rhombohedral AsTe₃ [R3̄m] by r2SCAN+rVV10 → volume per atom 28.4 Å^3/atom
triclinic Ti₆TaV₃O₂₂ [P1] by r2SCAN+U → volume per atom 10.6 Å^3/atom
monoclinic K₂PrSbS₄ [P2/c] by r2SCAN+rVV10 → volume per atom 27.4 Å^3/atom
MgCu6Zn5 [P3m1] by DFT (r2SCAN) → volume per atom 12.9 Å^3/atom
orthorhombic K₂BeSe₂ [Ibam] by r2SCAN+rVV10 → volume per atom 26.2 Å^3/atom
Os15PtSi16 [R3] by DFT (r2SCAN) → volume per atom 13.5 Å^3/atom
In4AsSe [P-3m1] by r2SCAN+rVV10 → volume per atom 25.6 Å^3/atom
rhombohedral As₂S₃ (arsenious sulfide) [R3̄m] by r2SCAN+rVV10 → volume per atom 20.4 Å^3/atom [lab value: As2S3 (P21/c): volume 23.38 Å³/atom (diffraction)]
cubic La₃In₂Ga₃O₁₂ [Ia3̄d] by DFT (r2SCAN) → volume per atom 13.6 Å^3/atom
trigonal TlNbO₂F₂ [P31m] by r2SCAN+rVV10 → volume per atom 16.2 Å^3/atom
cubic HfNb₃ [Fm3̄m] by DFT (r2SCAN) → volume per atom 18.9 Å^3/atom
tetragonal InTaO₂F₂ [P4/mmm] by hybrid DFT (HSE06) → volume per atom 16.6 Å^3/atom
triclinic HfMo₆S₈ [P1̄] by DFT (r2SCAN) → volume per atom 19.1 Å^3/atom
ClF3 [Pnma] by r2SCAN+rVV10 → volume per atom 13.8 Å^3/atom [lab value: ClF3 (P21/c): volume 16.09 Å³/atom (diffraction)]
tetragonal LiMgCoNiGe₂ [P4mm] by DFT (r2SCAN) → volume per atom 15.0 Å^3/atom
rhombohedral Be₂WSiN₄ [R3m] by DFT (r2SCAN) → volume per atom 8.7 Å^3/atom
NaAl4W3Re4O27 [Pc] by DFT (r2SCAN) → volume per atom 13.0 Å^3/atom
monoclinic K₂CdSnTeSeS₂ [Cm] by hybrid DFT (HSE06) → volume per atom 29.8 Å^3/atom
orthorhombic YSbTe₄ [Pccm] by optB86b-vdW → volume per atom 29.7 Å^3/atom
orthorhombic KUS₃ [Pnma] by HSEsol → volume per atom 26.2 Å^3/atom
trigonal Pb₇Bi₄Te₁₁Se₂ [P3̄m1] by r2SCAN+rVV10 → volume per atom 33.6 Å^3/atom
Lu5Sn3O [P63/mcm] by r2SCAN+rVV10 → volume per atom 22.1 Å^3/atom
tetragonal InPSe₂S₂ [P4̄] by r2SCAN+rVV10 → volume per atom 25.9 Å^3/atom
triclinic Be₂Ga₄Sn₂GeO₁₄ [P1] by hybrid DFT (HSE06) → volume per atom 9.8 Å^3/atom
tetragonal AlIrTeO₆ [P4₂nm] by hybrid DFT (HSE06) → volume per atom 10.3 Å^3/atom
tetragonal LiZnPSe₄ [I4̄] by r2SCAN+rVV10 → volume per atom 24.3 Å^3/atom
YCBr [C2/m] by r2SCAN+D4 → volume per atom 22.5 Å^3/atom
trigonal CaLa₄Ti₄O₁₅ [P3̄c1] by DFT (PBEsol) → volume per atom 11.9 Å^3/atom
hexagonal Hf₃Te₄ [P6₃/m] by r2SCAN+rVV10 → volume per atom 28.8 Å^3/atom
rhombohedral Na₂SnGeI₃Br₃ [R3] by r2SCAN+rVV10 → volume per atom 35.4 Å^3/atom
GaAl2GeO5N [Cm] by hybrid DFT (HSE06) → volume per atom 9.8 Å^3/atom
orthorhombic InAlF₄ [Pnma] by DFT (r2SCAN) → volume per atom 13.6 Å^3/atom